Calculated properties

SevenNet-0 (machine-learned potential) predicts that BiCdCs (#129) (remark: doubtful: it relaxed to a cell whose proportions differ from the given one's by over 8%) has a volume of 42.1 Å³ per atom.
HSE06 gives ordered Cd0.5Zn0.5Se0.5Te0.5 (#156) a volume of 29.0 Å³ per atom.
PET-OMAD-S (machine-learned potential) predicts that PbTi5 (#10) has a volume of 17.6 Å³ per atom.
PBEsol gives VNi2Ga (Fm-3m) a volume of 11.7 Å³ per atom. As measured, it has a volume of 12.23 Å³/atom (diffraction).
LDA predicts that rock-salt MgSe (Fm-3m) (+1.2% uniaxial strain along [001]) has a volume of 19.7 Å³ per atom.
optB88-vdW predicts that Cu5AuIn2 (I4/mmm) has a volume of 15.2 Å³ per atom.
LDA gives NaAgAl2S2Te2 (C2) a volume of 24.7 Å³ per atom.
r2SCAN predicts that InNi2IrC (#123) has a volume of 12.4 Å³ per atom.
r2SCAN gives MgS (R3m) a volume of 22.7 Å³ per atom. In the lab, MgS (Fm-3m) shows a volume of 17.61 Å³/atom (diffraction).
r2SCAN predicts that TlSe-type InKS2 (#140) has a volume of 25.6 Å³ per atom. Experimentally, InKS2 (C2/c) has a volume of 27.91 Å³/atom (diffraction).
HSE06 predicts that rhombohedral lead(II) zirconate (#160) has a volume of 14.7 Å³ per atom. As measured, PbZrO3 (Pbam) has a volume of 14.25 Å³/atom (300 K, diffraction).
r2SCAN gives RhCa2Si (#38) a volume of 24.2 Å³ per atom.
HSE06 predicts that Hf2Pt2ZnHg (C2/m) (+0.8% biaxial strain in the (001) plane) has a volume of 18.1 Å³ per atom.
PBEsol gives Be2MgAs2 (#164) a volume of 15.7 Å³ per atom.
PBEsol gives ZnLi2GeSe4 (#121) a volume of 22.6 Å³ per atom. Measurements on ZnLi2GeSe4 (Pc) find a volume of 23.15 Å³/atom (296 K, diffraction).
CHGNet 0.3.0 (machine-learned potential) predicts that Cs2TeCl4I2 (#139) (P = 4.5 GPa) has a volume of 30.2 Å³ per atom.
SCAN+rVV10 predicts that Ir3CoSb4Te4 (#146) has a volume of 21.1 Å³ per atom.
PET-MAD-S 1.6 (machine-learned potential) gives InGaS2 (Ima2) a volume of 24.4 Å³ per atom.
PET-OMat-S (machine-learned potential) gives molybdenum triboride (#166) a volume of 9.2 Å³ per atom.
r2SCAN gives Ag2Pt5 (I4/mmm) a volume of 15.8 Å³ per atom.
PET-OMat-S (machine-learned potential) gives LuLa3O6 (#156) ([0001] axis strained uniaxially by +3.6%) a volume of 15.9 Å³ per atom.
r2SCAN+D3(BJ) gives SnNbS2Se2 (#164) (+1.2% biaxial strain parallel to (0001)) a volume of 22.8 Å³ per atom.
rVV10 predicts that ZrHf2TeS4Se (#8) has a volume of 25.2 Å³ per atom.
N12 predicts that ZnZr2Ag2 (#139) has a volume of 18.5 Å³ per atom.
PET-OMat-S (machine-learned potential) gives LiRbO (#129) a volume of 18.2 Å³ per atom. When LiRbO (Pnma) is measured, the volume is 17.11 Å³/atom (diffraction).
HSE06 gives Hf2BiNaO6 (#44) ([001] axis strained uniaxially by +1%) a volume of 13.3 Å³ per atom.
r2SCAN gives ordered In0.8Al0.2P (#44) a volume of 24.6 Å³ per atom.
MACE-MPA-0 (machine-learned potential) predicts that Pt3Ru6NbTa2 (#12) has a volume of 15.2 Å³ per atom.
PBEsol gives magnesium boronitride (#123) (+1.5% biaxial strain parallel to (001)) a volume of 10.9 Å³ per atom. Experimentally, unstrained Mg3BN3 (P63/mmc) has a volume of 12.46 Å³/atom (diffraction).
PET-MAD-S 1.6 (machine-learned potential) gives ZnMg2PbSe4 (#6) a volume of 27.3 Å³ per atom.
TM gives RbCN (#59) a volume of 25.4 Å³ per atom.
HSE12s gives V5Si (Cmmm) a volume of 12.8 Å³ per atom.